Computed values

tetragonal O4SiZr (I-4m2, #119), (100) facet, 9.3 Å thick film by PBE -> surface energy 0.74 J/m2
MgZnO2 (Pm), Cu substituting for Mg (site 3 of 3), 1 in 6 by revTPSS -> net spin moment of the cell 1 μB, largest spin moment on one atom 0.616 μB
hexagonal ordered W0.5Mo0.5Se2 (P-6m2, #187), neutral Se-on-W antisite, 24-atom cell, μ_i = μ_i(pure element) by PBE (remark: doubtful: it includes the strain energy of another functional's geometry) -> defect formation energy 5.12 eV
bcc In, (111) facet, 4.3 Å thick film by LDA -> work function 4.32 eV; vs expt.: In (I4/mmm): work function = 4.12 eV
4H-CSi, neutral vacancy on the C sublattice (site 2 of 2), -0.75% biaxial strain in the (0001) plane, 32-atom supercell by LDA -> theoretical widest gap near the Fermi level 0.596 eV, theoretical gap between filled and empty levels 0.000 eV; vs expt.: undoped CSi (4H, P63mc): band gap = 3.23 eV (approximate)
trigonal Co6Ga2HfNbTa2 (P3m1, #156) by MACE-MPA-0 (machine-learned potential) -> energy of formation -0.32 eV/atom
tetragonal BCa3N3 (P4/mmm, #123), (110) facet, 10.1 Å thick film by PBE -> ionization energy 2.82 eV
triclinic Al5As7GaIn (P1, #1) by PBE -> theoretical widest gap near the Fermi level 1.048 eV, theoretical gap between filled and empty levels 1.048 eV
fluorite-type H2Ti, (111) facet, 23.0 Å thick film by PBE -> surface energy 1.30 J/m2
MgMnO3 ilmenite, neutral Mg-on-Mn antisite, 40 atoms per supercell by revTPSS -> net spin moment of the cell 1.026 μB, largest spin moment on one atom 2.711 μB
chalcopyrite As2CdGe, Ga incorporated on the Ge sublattice, 1/8 substitution by r2SCAN+rVV10 (remark: doubtful: it includes the strain energy of another functional's geometry) -> substitution energy -0.09 eV
orthorhombic CdSSe4Zn4 (Imm2, #44), (100) facet, 4.0 Å thick film by PBEsol -> surface energy 0.34 J/m2
chalcopyrite AgGaS2 (I-42d), (110) surface, 10.0 Å film by r2SCAN -> theoretical band gap 2.10 eV; vs expt.: bulk AgGaS2 (I-42d): band gap = 2.73 eV
monoclinic Ga3Ge4Te4Tl (Cm, #8) by PBE+D3(BJ) -> volume 28.6 Å³/atom
hexagonal AlBaSi (P-6m2, #187), (11-20) facet, 8.6 Å thick film by PBEsol -> density of states within about 0.2 eV of the Fermi level 0.607 states/eV per atom
Bi5SbTe9, atomically thin sheet by PBEsol -> energy of formation -0.17 eV/atom